Computed values

## M-yttrium tantalate (C2/c)
PBE0@PBE results
theoretical energy gap: 6.6 eV
lab value: band gap = 5.0 eV (transmittance)

## SiGe5N8 (Pm), -2% biaxial strain in the (010) plane
PBE+D3(BJ) results
harmonic mean of the directional hole effective masses: 1.294 mₑ

## TaCo2 (Fd-3m)
GGA-PBEsol results
E_f: -0.3 eV per atom

## trigonal MgCdNF (P3m1)
GGA-PBEsol results
unit-cell parameter a: 3.509 Å
lattice parameter c: 5.735 Å
crystallographic density D_x: 4.608 g cm⁻³
average nearest-neighbor distance ⟨d_NN⟩: 2.046 Å
min. F–1NN distance: 2.030 Å
maximum distance from F to its first-shell neighbors: 2.030 Å

## Co2Ag2In3Al3 (Pm), -3% biaxial strain in the (001) plane
vdW-DF-C09 results
theoretical energy gap: 0.0 eV

## delta-HAlO2 (Pnnm)
r2SCAN+D3(BJ) results
remark: doubtful: it includes the strain energy of another functional's geometry
E − E(Pnma): 32.45 meV/atom

## PbMg3S4 (R3m)
MACE-MPA-0 (machine-learned potential) results
lowest q = 0 optical phonon frequency ν_opt (minus sign if imaginary): 17.10 cm-1

## LaOBiS2, free-standing 2D crystal, +1% in-plane biaxial strain
GGA-PBE results
ionization potential: 5.3 eV

## NiSi2 (Fm-3m)
r²SCAN results
E_f: -0.3 eV per atom
lab value: formation enthalpy = -85.8 kJ/mol, or -0.296 eV/atom

## CV2 (P-3m1), +0.75% biaxial strain in the (0001) plane
GGA-PBEsol results
theoretical energy gap: 0.0 eV
lab value: unstrained VC0.5 (alloy, orthorhombic, Pbcn): band gap = 0 eV (a metal, no gap)

## monoclinic HfSnSi2O8 (Pm), +1% biaxial strain parallel to (001)
GGA-PBEsol results
harmonic mean of the directional hole effective masses: 1.653 mₑ
strain-induced change in total energy: 1.906 meV/atom
average in-plane stress (tensile positive): 3.312 GPa

## tetragonal KMgYN2 (P-4m2), under an applied pressure of 2 GPa
DFT-LDA results
harmonic mean of the directional hole effective masses: 2.222 mₑ

## hexagonal nickel(II) sulfide, +2% biaxial strain parallel to (0001)
GGA-PBEsol results
lowest q = 0 optical phonon frequency ν_opt (minus sign if imaginary): 59.27 cm-1

## monoclinic ordered Ge0.75Si0.25 (Cm)
GGA-PBE results
average volume per atom: 23 Å³/atom

## hcp Mg (P63/mmc), +0.75% uniaxial strain along [11-20]
GGA-PBEsol results
density of states within about 0.2 eV of the Fermi energy: 0.425 states/eV per atom
strain-induced change in total energy: -0.213 meV/atom
tension-positive uniaxial stress: -0.173 GPa

## tetragonal strontium hafnate (P4/mbm)
GGA-PBEsol results
lowest q = 0 optical phonon frequency ν_opt (minus sign if imaginary): 38.07 cm-1

## monoclinic ordered WS0.5Se1.5 (C2/m), shear strain of +1.5% between the [010] and [100] directions
r2SCAN+D3(BJ) results
average nearest-neighbor distance ⟨d_NN⟩: 2.467 Å
min. W–1NN distance: 2.405 Å
maximum distance from W to its first-shell neighbors: 2.535 Å

## orthorhombic Pb4Ti2Sb2O13 (Imm2), +1.5% biaxial strain parallel to (100)
GGA-PBE results
maximum distance from Pb to its first-shell neighbors: 3.050 Å
strain perpendicular to the (100) plane: -0.931 %

## MgSn3O4 (Amm2)
r²SCAN results
remark: doubtful: the cells may differ in a second way, such as a distortion that only some of them made, so their differences needn't come from the stated change
E_f: -1.6 eV per atom

## trigonal WMo3S3Se5 (P3m1), +2.4% (0001) biaxial strain, out-of-plane dimension fixed
rev-vdW-DF2 results
remark: doubtful: the gap is so narrow that the bands may be inverted
conduction-band effective mass: 0.80 mₑ

## monoclinic lead diselenite (P21/c), uniaxial strain ∥ [010]: -1.5%
HSE06@PBE results
theoretical E_g^dir: 4.532 eV

## sinoite (disilicon dinitride oxide), -3% biaxial strain parallel to (001)
GGA-PBEsol results
lowest q = 0 optical phonon frequency ν_opt (minus sign if imaginary): 200.9 cm-1
mean electronic dielectric constant ε_∞: 3.461
polarization-averaged long-wavelength refractive index: 1.860
lab value: unstrained Si2N2O (sinoite, Cmc21): refractive index = 1.855 (at 589 nm, middle principal value)

## B2 cobalt aluminide (Pm-3m), +0.5% biaxial strain parallel to (110)
PET-MAD-S 1.6 (machine-learned potential) results
strain-induced change in total energy: 0.650 meV/atom
average in-plane stress (tensile positive): 1.885 GPa

## Ga2BP3 (Cc)
SCAN results
harmonic mean of the directional hole effective masses: 0.274 mₑ